Calculated properties

According to hybrid DFT (HSE06), monoclinic IrCu2Na3O6 [C2/m, monoclinic] has a maximum magnitude of the atomic-sphere moment μ(Cu) of 0.91 μB, a maximum magnitude of the atomic-sphere moment μ(Ir) of 0.41 μB and a maximum magnitude of the atomic-sphere moment μ(O) of 0.30 μB.
According to r2SCAN shifted to the HSE06 gap with spin–orbit coupling, monoclinic BiTlRb2 [P2_1/m, monoclinic] has a refractive index along the b axis at 589 nm of 2.68, a principal refractive index at 589 nm (axis inclined 40° to c) of 1.96 and an index of refraction at 589 nm along a principal axis tilted 20° from a of 3.06.
At the DFT (r2SCAN) level, Y4Rh4Ge3 [C2/c] shows an electron occupation of the 4p subshell per germanium atom of 3.0 and a DOS-weighted average of E − EF over occupied Ge 4p states of -3.23 eV.
At the DFT (r2SCAN) level, orthorhombic IrRh5Ti2 [Amm2, orthorhombic] shows an ε″ (interband, 0.5 eV) of 57, an ε″ (interband, 0.75 eV) of 46, an ε″ (interband, 1 eV) of 39, an ε″ (interband, 1.25 eV) of 32, an ε″ (interband, 1.5 eV) of 36 and an ε″ (interband, 2 eV) of 40.
At the DFT (r2SCAN) level, monoclinic V2BaO6 [P2_1/c, monoclinic] shows an incompressibility of 72 GPa. Measurements on V2BaO6 (C222) find a bulk modulus of 50 GPa (powder X-ray diffraction in a diamond anvil cell below 4 GPa).
According to DFT (r2SCAN), hexagonal GaZn3NdBaO7 [P6_3mc, hexagonal] has a distance between the nearest gallium and oxygen atoms of 1.84 Å, a distance between the nearest zinc and oxygen atoms of 1.92 Å, a distance between the nearest neodymium and oxygen atoms of 2.35 Å and a distance between the nearest barium and oxygen atoms of 2.75 Å.
At the DFT (r2SCAN) level, hexagonal BiRh2Sb [P-6m2, hexagonal] shows a reflectivity (450 nm) of 40 %, a reflectivity (550 nm) of 51 %, a reflectivity (633 nm) of 59 % and a reflectivity (650 nm) of 61 %.
At the DFT (r2SCAN) level, monoclinic Pt4Ir2W [C2/m, monoclinic] shows an ωp of 4.48 eV, a root-mean-square Fermi velocity of 3.94 ×10⁵ m/s, an electrical resistivity times electron MFP of 10.8 ×10⁻¹⁶ Ω m², a minimum plasma frequency of 4.00 eV, a max. plasma freq. of 4.80 eV and a product of bulk resistivity and mean free path (ρ0λ) along the optimal axis of 9.68 ×10⁻¹⁶ Ω m².
At the r2SCAN+rVV10 level, monoclinic Bi2Sr2O2Te3 [C2/m, monoclinic] shows a CB effective mass me* at 9° from the a* direction of 0.18 mₑ, an electron effective mass me* along the b direction of 0.34 mₑ and a conduction-band effective mass at 9° from the c axis of 3.7 mₑ.
According to r2SCAN+rVV10 shifted to the HSE06 gap, monoclinic Sc2OBr2 [C2/m, monoclinic] has a refractive index along the c axis at 589 nm of 2.08, an index of refraction for 589 nm light polarized perpendicular to the bc-plane of 2.33 and a refractive index along the b axis at 589 nm of 3.28.
According to DFT (r2SCAN), orthorhombic In3Ni [Cmcm, orthorhombic] has a mean atoms-in-molecules (AIM) basin volume for Ni of 16.0 Å3 and a mean atoms-in-molecules (AIM) basin volume for In of 21.4 Å3.
According to DFT (r2SCAN), orthorhombic Ga6Ti5 [Immm, orthorhombic] has a net spin moment of 0.00 Bohr magnetons per atom.
At the r2SCAN+rVV10 level, Cs3HTe [Pm-3m] shows a calculated band-gap energy of 2.73 eV.
According to DFT (r2SCAN), RhIrGa2 [P4/mmm] has a mean atoms-in-molecules (AIM) basin volume for Rh of 16.0 Å3, a mean atoms-in-molecules (AIM) basin volume for Ir of 18.3 Å3 and a mean atoms-in-molecules (AIM) basin volume for Ga of 10.3 Å3.
At the hybrid DFT (HSE06) level, orthorhombic AlBiBa2Te5 [Cmc2_1, orthorhombic] shows a calculated band-gap energy of 1.78 eV.
According to DFT (r2SCAN), Hf5GaSn3 [P63/mcm] has a calculated band-gap energy of 0.00 eV.
At the r2SCAN+U level, monoclinic Ti4NdSr3O12 [Pm, monoclinic] shows a distance between the nearest titanium and oxygen atoms of 1.95 Å, a distance between the nearest neodymium and oxygen atoms of 2.43 Å and a distance between the nearest strontium and oxygen atoms of 2.54 Å.
According to r2SCAN+rVV10, orthorhombic BiAs3 [Pmm2, orthorhombic] has a volume-normalized absorption cross section of a small nanosphere in water (400–700 nm) of 7.4 μm²/μm³ and a volume-normalized absorption cross section of a small nanosphere in water (700–1350 nm) of 2.2 μm²/μm³.
At the r2SCAN+rVV10 shifted to the HSE06 gap level, γ-In2Se3 [P6_1, hexagonal] shows a refractive index perpendicular to the c axis at 589 nm of 3.04 and a refractive index along the c axis at 589 nm of 2.85.
At the r2SCAN+rVV10 level, rhombohedral HgNa4Sb2 [R-3m, rhombohedral] shows an electron band mass of 0.60 mₑ.
At the r2SCAN+rVV10 level, rhombohedral ZnK2Rb2P2 [R-3m, rhombohedral] shows a principal component of the electric field gradient at the phosphorus site of 1.83 ×10²¹ V/m² and a P-site field-gradient asymmetry parameter of 0.00.
At the DFT (r2SCAN) level, tetragonal PtMoV2 [P4/mmm, tetragonal] shows an average partial charge on vanadium by Bader partitioning of 0.95 e, an average partial charge on molybdenum by Bader partitioning of -0.47 e and an average partial charge on platinum by Bader partitioning of -1.42 e.
At the DFT (r2SCAN) level, Ir2AgB2 [I4/mmm] shows an electronic density of states at the Fermi level N(EF) of 0.25 per eV per atom.
At the DFT (r2SCAN) level, hexagonal GaPt2Sb [P-6m2, hexagonal] shows a Pt 5d partial density of states at the Fermi level per eV per Pt atom of 0.25, a Ga 4s partial density of states at the Fermi level per eV per Ga atom of 0.063, a Ga 4p partial density of states at the Fermi level per eV per Ga atom of 0.25, a Sb 5s partial density of states at the Fermi level per eV per Sb atom of 0.062 and a Sb 5p partial density of states at the Fermi level per eV per Sb atom of 0.44.
At the hybrid DFT (HSE06) level, CdGeI4 [C2/m] shows a calculated band-gap energy of 2.68 eV.
At the DFT (r2SCAN) level, hexagonal Al3WSc2 [P6_3/mmc, hexagonal] shows a volume per atom of 18.2 Å3/atom.
At the hybrid DFT (HSE06) level, monoclinic VAlSrO5 [C2/c, monoclinic] shows a calculated minimum direct band gap of 3.90 eV and a calculated Eg (with SOC) of 3.87 eV.
According to DFT (r2SCAN), tetragonal AuFeV [I4mm, tetragonal] has a bare intraband plasma frequency ħω_p of 4.02 eV, a smallest eigenvalue of the unscreened plasma frequency tensor of 2.74 eV, a lowest plasmon excitation energy of 12.25 eV, a solar energy absorption of an opaque layer of 43 %, a daylight transmittance of a 10 nm film of 17 % and a hyperbolic spectral bandwidth Δ(ħω) of 0.00 eV.
According to DFT (r2SCAN), orthorhombic Cu3Sr2Si5 [Ibam, orthorhombic] has a CIE L* of 76, a CIELAB a* (+ red, − green) of 0.00, a colour coordinate b* of 1 and a C*ab of 1.
At the DFT (r2SCAN) level, AgPb2PuO6 [R3] shows a ΔE_hull of 83 meV/atom, an atomization energy per atom of 4.47 eV/atom, a calculated density of 9.31 g cm⁻³ and a SOC-corrected formation energy of -1.586 eV/atom.
At the DFT (r2SCAN) level, Hf4Ru3Pd [Pmmm] shows a N(EF) with SOC of 0.64 per eV per atom.
At the DFT (r2SCAN) level, monoclinic RhLiF5 [C2/c, monoclinic] shows an effective hole mass along the crystallographic c axis of 2.6 mₑ.